First-principles data

S2Se3Sn6Te [C2/m, #12] | DFT-PBEsol | density 6.037 g/cm³ | mean distance to the nearest neighbour 2.891 Å | lattice constant a 18.33 Å | lattice constant b 4.201 Å | lattice constant c 8.382 Å | β of the conventional cell 103.5 °
FrO2Sc [P63/mmc, #194] | DFT-r2SCAN | density 7.329 g/cm³ | mean distance to the nearest neighbour 2.430 Å | lattice constant a 3.393 Å | lattice constant c 13.64 Å | mean distance from the Sc site to its 6 nearest neighbours 2.213 Å
ordered Ge0.25Sn0.75 [I-42d, #122] | DFT-r2SCAN | density 5.574 g/cm³ | mean distance to the nearest neighbour 2.709 Å | lattice constant a 6.355 Å | lattice constant c 12.65 Å | mean distance from the Sn site to its 4 nearest neighbours 2.778 Å
Be3Se4Sn3Te2 [P3m1, #156] | DFT-r2SCAN | density 4.564 g/cm³ | mean distance to the nearest neighbour 2.494 Å | lattice constant a 3.861 Å | lattice constant c 26.89 Å | mean distance from the Sn site to its 4 nearest neighbours 3.043 Å
BiNaOTe [P4/nmm, #129] | DFT-r2SCAN | density 6.911 g/cm³ | mean distance to the nearest neighbour 2.691 Å | lattice constant a 4.197 Å | lattice constant c 10.25 Å | mean distance from the Na site to its 8 nearest neighbours 2.993 Å
CsPSr [P4/nmm, #129] | DFT-r2SCAN | density 3.552 g/cm³ | mean distance to the nearest neighbour 3.228 Å | lattice constant a 5.379 Å | lattice constant c 8.127 Å | mean distance from the Sr site to its 4 nearest neighbours 3.062 Å
PdRhSc2 [Fm-3m, #225] | DFT-r2SCAN | density 7.224 g/cm³ | mean distance to the nearest neighbour 2.816 Å | lattice constant a 6.504 Å | mean distance from the Rh site to its 8 nearest neighbours 2.816 Å
CsH4N2Rb [Pm, #6] | DFT-PBEsol | density 3.241 g/cm³ | mean distance to the nearest neighbour 1.517 Å | lattice constant a 4.960 Å | lattice constant b 4.053 Å | lattice constant c 6.488 Å | β of the conventional cell 100.3 °
AsCa2Cu2N [P-6m2, #187] | DFT-r2SCAN | density 4.882 g/cm³ | mean distance to the nearest neighbour 2.450 Å | lattice constant a 3.913 Å | lattice constant c 7.598 Å | mean distance from the N site to its 3 nearest neighbours 2.259 Å
K2NaP [F-43m, #216] | DFT-HSE06 | density 2.021 g/cm³ | mean distance to the nearest neighbour 3.279 Å | lattice constant a 7.573 Å | mean distance from the P site to its 8 nearest neighbours 3.279 Å
Al2C4Ti3V3 [P-3m1, #164] | DFT-r2SCAN | density 4.688 g/cm³ | mean distance to the nearest neighbour 2.169 Å | lattice constant a 2.994 Å | lattice constant c 18.18 Å | mean distance from the V site to its first shell of neighbours 2.059 Å
VFe2ZnN [P4/mmm] | DFT-r2SCAN (remark: not the ground state) | density 7.045 g/cm³ | mean distance to the nearest neighbour 2.069 Å | lattice constant a 3.787 Å | lattice constant c 3.978 Å | mean distance from the V site to its 2 nearest neighbours 1.989 Å
ordered MgSe0.5Te0.5 [R-3m, #166] | DFT-r2SCAN | density 4.551 g/cm³ | mean distance to the nearest neighbour 2.825 Å | lattice constant a 4.037 Å | lattice constant c 19.79 Å | shortest distance from Mg to another atom 2.793 Å
CuInSe2 [P3m1, #156] | DFT-r2SCAN | density 5.671 g/cm³ | mean distance to the nearest neighbour 2.470 Å | lattice constant a 4.097 Å | lattice constant c 6.773 Å | shortest distance from Cu to another atom 2.411 Å [measured: CuInSe2 (tetragonal, I-42d): density = 5.78 g/cm³]
InGa4BSb6 [P3m1] | DFT-r2SCAN | density 5.598 g/cm³ | mean distance to the nearest neighbour 2.580 Å | lattice constant a 4.289 Å | lattice constant c 21.14 Å | mean distance from the Sb site to its first shell of neighbours 2.634 Å
ordered CdS0.2Te0.8 [I-4, #82] | DFT-r2SCAN | density 5.556 g/cm³ | mean distance to the nearest neighbour 2.698 Å | lattice constant a 10.14 Å | lattice constant c 6.417 Å | mean distance from the Cd site to its 4 nearest neighbours 2.782 Å
Ga2N7Sc2Y3 [R-3m, #166] | DFT-r2SCAN | density 5.790 g/cm³ | mean distance to the nearest neighbour 2.285 Å | lattice constant a 3.278 Å | lattice constant c 54.93 Å | mean distance from the Ga site to its 6 nearest neighbours 2.221 Å
Ga3NP2 [C222] | DFT-r2SCAN | density 4.668 g/cm³ | mean distance to the nearest neighbour 2.134 Å | lattice constant a 5.148 Å | lattice constant b 15.34 Å | lattice constant c 5.136 Å | mean distance from the Ga site to its first shell of neighbours 2.041 Å
AgAlBa [P4/nmm, #129] | DFT-r2SCAN | density 5.060 g/cm³ | mean distance to the nearest neighbour 2.961 Å | lattice constant a 4.752 Å | lattice constant c 7.911 Å | mean distance from the Al site to its 4 nearest neighbours 2.694 Å
ilmenite NiO3Ti [R-3, #148] | DFT-r2SCAN (remark: not the ground state) | density 5.131 g/cm³ | mean distance to the nearest neighbour 1.901 Å | lattice constant a 5.024 Å | lattice constant c 13.73 Å | mean distance from the Ni site to its 6 nearest neighbours 2.062 Å [measured: density = 5 g/cm³ (hexagonal, 298 K), a = 5.028, c = 13.767 Å (single crystal, 100 K, single-crystal X-ray diffraction)]
Cr3Ge [Pm-3m, #221] | DFT-r2SCAN | density 7.885 g/cm³ | mean distance to the nearest neighbour 2.572 Å | lattice constant a 3.638 Å | mean distance from the Cr site to its 12 nearest neighbours 2.572 Å [measured: Cr3Ge (cubic, Pm-3n): density = 7.28 g/cm³]
Cd2MgS2Se [Imm2, #44] | DFT-r2SCAN | density 4.245 g/cm³ | mean distance to the nearest neighbour 2.499 Å | lattice constant a 4.177 Å | lattice constant b 12.47 Å | lattice constant c 5.890 Å | mean distance from the Mg site to its 4 nearest neighbours 2.504 Å
Al2CuRh [P63mc, #186] | DFT-r2SCAN | density 6.412 g/cm³ | mean distance to the nearest neighbour 2.485 Å | lattice constant a 4.121 Å | lattice constant c 7.761 Å | mean distance from the Rh site to its 11 nearest neighbours 2.611 Å
Mo5Ta2 [I4/mmm, #139] | DFT-r2SCAN | density 12.29 g/cm³ | mean distance to the nearest neighbour 2.746 Å | lattice constant a 3.182 Å | lattice constant c 22.46 Å | mean distance from the Mo site to its first shell of neighbours 2.895 Å